Simulation summary

At the DFT-r2SCAN level, ZnPd2In (space group Fm-3m) shows a lowest optical phonon at the zone centre (negative if imaginary) of 113.4 cm⁻¹. According to DFT-HSE06, Y10PN (space group P2/m) has a theoretical band gap of 0.0 eV. At the DFT (LDA) level, Ba2As (space group I4/mmm) shows a density of states within about 0.2 eV of the Fermi level of 0.627 states/eV per atom. At the DFT-HSE06 level, Tl2PtF6 (space group Fm-3m) shows a density of 7.002 g/cm³, a mean distance to the nearest neighbour of 2.203 Å, a lattice constant a of 8.798 Å and a mean distance from the Tl site to its 12 nearest neighbours of 3.121 Å. At the DFT-HSE06 level, Sr2Ag3In (space group Cm) (at 3 GPa) shows a volume of 26 Å³/atom. At the SevenNet-0 (machine-learned potential) level, PdPt2Bi2 (space group R-3m) (-2% biaxial strain in the (0001) plane) (remark: without LO-TO splitting) shows a highest zone-center phonon frequency of 131 cm-1. At the HSE06+BSE level, M'-YTaO4 (space group P2/c) shows a binding energy of the lowest direct exciton of 1.141 eV, an energy of the lowest bright exciton of 5.450 eV and a refractive index at 589 nm with excitons of 2.187. At the DFT-r2SCAN level, BaNi3O4 (space group Cmmm) shows a net magnetic moment of 0.2 μB/atom. At the DFT-PBEsol level, TmBi2O4I (space group P4/mmm) shows a density of states within about 0.2 eV of the Fermi level of 0.823 states/eV per atom, a spin polarisation near the Fermi level of -99.96 % and a largest spin moment on one atom of 1.816 μB. At the r2SCAN+D3(BJ) level, CdI2-type SiS2 (+1% uniaxial strain along [11-20]) shows a lowest optical phonon at the zone centre (negative if imaginary) of 239.5 cm⁻¹. At the PET-OMat-S (machine-learned potential) level, BaZnS2 (space group R-3m) shows a formation energy of -1.3 eV/atom. At the AM05 level, Cd4ZnSe2Te3 (space group Imm2) shows a formation energy of -0.4 eV/atom. According to DFT-r2SCAN, CaAlSi (space group P4/nmm) has a theoretical band gap of 0.0 eV. In experiments on CaAlSi (P-6m2), the band gap is 0 eV (a metal, no gap). At the DFT-PBEsol level, SrLaSbS (space group R3m) (on the lattice of SrLaAsS) shows a density of states within about 0.2 eV of the Fermi level of 0.144 states/eV per atom. At the PET-MAD-S 1.6 (machine-learned potential) level, SnGe7C4 (space group P3m1) shows a lowest optical phonon at the zone centre (negative if imaginary) of 51.39 cm⁻¹. At the DFT (LDA) level, MnCo3Al2 (space group P4/mmm) shows a net magnetic moment of 0.7 μB/atom. According to DFT-r2SCAN, Zr3Pd4BiAs3 (space group I222) has a theoretical band gap of 0.7 eV. At the DFT-r2SCAN level, B19′ TiPd shows a formation energy of -0.6 eV/atom. According to GW (G0W0 from r2SCAN), montroydite (HgO) (space group Pnma) (-2% biaxial strain in the (001) plane) has a theoretical band gap of 2.7 eV. When unstrained HgO (montroydite, Pnma) is measured, the band gap is 1.9 eV. According to DFT-r2SCAN, MoAs2 (space group Pa-3) has a density of 6.601 g/cm³, a mean distance to the nearest neighbour of 2.510 Å, a lattice constant a of 6.277 Å and a shortest distance from Mo to another atom of 2.629 Å. At the r2SCAN+D3(BJ) level, Al3GaTe2SeS (space group Cm) shows a hole mass (harmonic mean over directions) of 0.580 m_e and a highest zone-centre vibration of the computed cell of 454.5 cm⁻¹. According to PET-MAD-S 1.6 (machine-learned potential), SrNiCl6 (space group R-3m) has a volume of 24 Å³/atom. At the DFT-r2SCAN level, A15 Nb3Au shows a volume of 18 Å³/atom. When it is measured, the volume is 17.66 Å³/atom (diffraction). According to DFT-PBEsol, Zn4SSe2Te (space group P-4m2) (remark: doubtful) has a static dielectric constant of 11. According to DFT-r2SCAN, NbAuAl (space group P-6m2) (on the lattice of HfAuAl) has a mean distance to the nearest neighbour of 2.703 Å and a mean distance from the Nb site to its 14 nearest neighbours of 3.036 Å. According to DFT-PBEsol, LaY3Fe4C4 (space group I4mm) has an elastic constant C33 of 110.4 GPa, an elastic constant C44 of 31.28 GPa, a Poisson's ratio (Hill average) of 0.273, a longitudinal speed of sound in a polycrystal of 5.123 km/s, a transverse speed of sound in a polycrystal of 2.862 km/s and an elastic Debye temperature of 385.5 K. At the DFT-HSE06 level, TiRuAl4 (space group Cmmm) (remark: without LO-TO splitting) shows a highest zone-center phonon frequency of 429 cm-1. At the DFT-HSE06 level, In3AlAs4 (space group Pmm2) shows a highest zone-centre vibration of the computed cell of 347.3 cm⁻¹. At the r2SCAN+D3(BJ) level, Cl (space group I4/m) (remark: doubtful: two programs disagree under rVV10) shows a lowest optical phonon at the zone centre (negative if imaginary) of -31.74 cm⁻¹. According to PBEsol+DMFT, MoWO3 (space group R3c) has a largest lasting moment of a d shell in the paramagnet of 0.023 μB, a largest instantaneous moment of a d shell of 1.589 μB and a mass enhancement of the quasiparticles of 1.065. According to DFT (LDA), Ir2RhAl3 (space group Cmmm) (+2% biaxial strain in the (001) plane, other dimensions held) has a density of states within about 0.2 eV of the Fermi level of 0.381 states/eV per atom. At the DD-r2SCANH level, LiZrRuAs (space group F-43m) shows a theoretical smallest direct gap of 1.816 eV.